Task: estimate the r2SCAN+D3(BJ) result for a nanosheet of S1 Te1 W1 (two monolayers stacked with a 180° twist, sulfur above tungsten) (remark: doubtful).
Answer: electron affinity (EA) 3.1 eV

Task: estimate the PBE result for tetragonal Co1 Mn1 Ni1 Pt1 (space group P4/mmm).
Answer: E_f -0.1 eV/atom

Q: What does PBE give for GeSi3 (space group P3m1)?
A: The length of lattice vector a is 3.896 angstrom, the c-axis lattice parameter is 6.436 angstrom, the theoretical density is 3.079 g/cc, the avg. NN distance rNN is 2.386 angstrom and the avg. distance from Ge to its 4 NNs is 2.410 angstrom.

Task: estimate the WC result for tetragonal Ge1 Pt2 Si1 Ti2 (space group P-4m2) (remark: doubtful).
Answer: CBM effective mass 0.56 m0

Task: estimate the PBE result for rhombohedral ordered Mo0.25W0.75 (space group R-3m).
Answer: volume 16 Å³ per atom

Q: What does r2SCAN give for monoclinic ordered Sn0.5Si0.25Ge0.25 (space group P2/m) (superlattice, 1/1 stacking)?
A: The theoretical density is 4.995 g/cc, the avg. NN distance rNN is 2.571 angstrom, the length of lattice vector a is 7.412 angstrom, the unit-cell parameter b is 4.267 angstrom, the c-axis lattice parameter is 7.527 angstrom and the lattice angle β of the conventional cell is 109.2 degrees.

Task: estimate the HSE06 result for a sheet of WSe2 (remark: doubtful: the step to a band edge, which was taken from another method's bands, may not hold here).
Answer: calculated energy gap 2.2 eV

Q: What does PBE give for tetragonal ordered AlSb0.5As0.5 (space group P-4m2) (superlattice, 1/1 stacking)?
A: The theoretical density is 3.886 g/cc, the avg. NN distance rNN is 2.560 angstrom, the length of lattice vector a is 4.230 angstrom, the c-axis lattice parameter is 5.986 angstrom, the avg. distance from Sb to its 4 NNs is 2.658 angstrom and the avg. distance from As to its 4 NNs is 2.527 angstrom.

Task: estimate the r2SCAN result for orthorhombic Al1 As1 Bi1 In1 (space group Pmm2) (remark: doubtful: it includes the strain energy of another functional's geometry).
Answer: E_f -0.2 eV/atom

Q: What does PBE+D3 give for a nanosheet of Bi1 S1 Sb1 Te2 (two monolayers stacked with a 180° twist, tellurium above sulfur)?
A: The calculated minimum direct band gap is 0.657 eV.

Q: What does PBE give for ScAlIn2N4 (space group P2/m) (1 + 1 superlattice)?
A: The avg. distance from Sc to its 6 NNs is 2.231 angstrom and the avg. distance from Al to its 6 NNs is 2.157 angstrom.

Q: What does rev-vdW-DF2 give for a nanosheet of tungsten disulfide (bilayer, 180° twist, S on top of S)?
A: The electron affinity (EA) is 4.1 eV.

Q: What does PBEsol give for trigonal ordered In0.5Ga0.5Sb (space group P3m1) (superlattice, 4/4 stacking)?
A: The volume is 31 Å³ per atom.

In experiments on Al1 O3 Y1 (perovskite, Pnma), the formation enthalpy is -1813.4 kJ/mol (298 K).
Q: What does r2SCAN give for rhombohedral Al1 O3 Y1 (space group R-3c) (remark: doubtful: it includes the strain energy of another functional's geometry)?
A: The E_f is -3.6 eV/atom.

Q: What does rSCAN give for orthorhombic ordered NbAs0.5P0.5 (space group Imm2)?
A: The E_f is -1.0 eV/atom.

In the lab, YTaO4 (P2/c) shows a volume of 12.21 Å³/atom (diffraction).
Task: estimate the MACE-MPA-0 (machine-learned potential) result for M'-type yttrium tantalate.
Answer: volume 13 Å³ per atom